First-principles data

LaAc3O3(O2)3 (C2/m), no spin
functional: HSE06
computed direct gap E_g^dir: 5.13 eV
density ρ: 7.79 g/cm3

TiSi2N4 (P-3m1)
functional: HSE06
computed direct gap E_g^dir: 2.81 eV
density ρ: 3.50 g/cm3

SnGe2F8 (P21/c)
functional: HSE06
computed direct gap E_g^dir: 5.18 eV
computed E_g^SOC: 5.15 eV

ZnInGaO₄ (R3m)
functional: r²SCAN
computed direct gap E_g^dir: 1.77 eV
experiment: ZnInGaO4 (R-3m): band gap 3.5 eV (single crystal)

LiTlCd₂Se₄ (I4̄2m)
functional: HSE06
computed direct gap E_g^dir: 1.54 eV

CaIn2S4 (Cccm)
functional: r²SCAN+rVV10
computed direct gap E_g^dir: 2.71 eV
experiment: CaIn2S4 (Fd-3m): optical gap 2.03 eV (powder, direct, hydrothermal microspheres, UV-Vis DRS Tauc plot)

BaNb₂O₄ (Pbcm)
functional: HSE06
computed direct gap E_g^dir: 1.52 eV
computed E_g^SOC: 1.46 eV

ordered Ta₀.₅Nb₀.₅OI₂ (Pmn2₁)
functional: HSE06
computed direct gap E_g^dir: 1.88 eV
computed E_g^SOC: 1.72 eV
density ρ: 5.63 g/cm3
formation energy with respect to competing phases: 17 meV atom⁻¹

CaSiP2 (I-42d)
functional: HSE06
computed direct gap E_g^dir: 2.26 eV

BiO₂ (C2/c)
functional: HSE06
computed direct gap E_g^dir: 2.35 eV
computed E_g^SOC: 2.22 eV
density ρ: 8.95 g/cm3
formation energy with respect to competing phases: 28 meV atom⁻¹
experiment: band gap 2.0 eV (powder), optical gap 2.0 eV (monoclinic, powder, UV-Vis diffuse reflectance)

Li2ThI6 (P-31m)
functional: HSE06
computed direct gap E_g^dir: 3.94 eV
computed E_g^SOC: 3.42 eV

MgGa₂SiN₄ (I4̄2m)
functional: HSE06
computed direct gap E_g^dir: 4.37 eV

Ba₄SrH₄(CN₂)₃ (P4/mbm)
functional: HSE06
computed direct gap E_g^dir: 3.30 eV
computed E_g^SOC: 3.30 eV

Mg₄Zn₂As₂Te₃ (P6₃/mmc)
functional: HSE06
computed direct gap E_g^dir: 1.68 eV

Li₅AuO₄ (C2/m)
functional: PBE0
computed direct gap E_g^dir: 4.77 eV
density ρ: 4.84 g/cm3

LiInHfS4 (P4122)
functional: HSE06
computed direct gap E_g^dir: 2.55 eV

Rb₂Ti₂O₅ (C2/m)
functional: r²SCAN+U
computed direct gap E_g^dir: 4.10 eV

Ca₃SnSe₄ (P2/c)
functional: HSE06
computed direct gap E_g^dir: 2.81 eV
computed E_g^SOC: 2.62 eV

ThBPO₃N₂ (P2₁/c)
functional: HSE06
computed direct gap E_g^dir: 5.24 eV

SnV₂Br₆ (C2/m)
functional: HSE06
computed direct gap E_g^dir: 2.31 eV

ordered K₀.₅Na₀.₅BaB₆Se (I4̄m2)
functional: r²SCAN
computed direct gap E_g^dir: 0.71 eV

La₂Se₃ (Pnma)
functional: HSE06+D3
computed direct gap E_g^dir: 1.18 eV
computed E_g^SOC: 1.03 eV
density ρ: 6.40 g/cm3
experiment: La2Se3 (I-43d): band gap 2.3 eV, density 6.32 g/cm³

Ca₆SnO₈ (Cmmm)
functional: HSE06
computed direct gap E_g^dir: 5.00 eV
density ρ: 3.80 g/cm3
formation energy with respect to competing phases: 66 meV atom⁻¹

InGaS₃ (P3c1)
functional: HSE06
computed direct gap E_g^dir: 2.02 eV
experiment: InGaS3 (P61): band gap 2.73 eV (imaging spectroscopic ellipsometry)

NaSb3O8 (P21/c)
functional: HSE06
computed direct gap E_g^dir: 2.73 eV
computed E_g^SOC: 2.74 eV

titanite-type MnSi₂O₅
functional: r²SCAN+U
computed direct gap E_g^dir: 4.40 eV

ScIrO3 (R-3)
functional: HSE06
computed direct gap E_g^dir: 3.52 eV
computed E_g^SOC: 3.26 eV

Pr₃RhTe₄ (P3₂)
functional: HSE06
remark: 4f levels left out
computed direct gap E_g^dir: 1.29 eV
computed E_g^SOC: 1.17 eV

ZnBeGeSiN₄ (Pc)
functional: HSE06
computed direct gap E_g^dir: 5.11 eV
computed E_g^SOC: 5.02 eV
density ρ: 4.94 g/cm3
formation energy with respect to competing phases: 27 meV atom⁻¹

CuMoO4 (Cmcm)
functional: HSE06
computed direct gap E_g^dir: 3.34 eV

NaPrBiScO₆ (Pc)
functional: HSE06
remark: 4f levels left out
computed direct gap E_g^dir: 3.70 eV

Ba4SbI5 (Immm)
functional: HSEsol
computed direct gap E_g^dir: 1.90 eV
density ρ: 4.61 g/cm3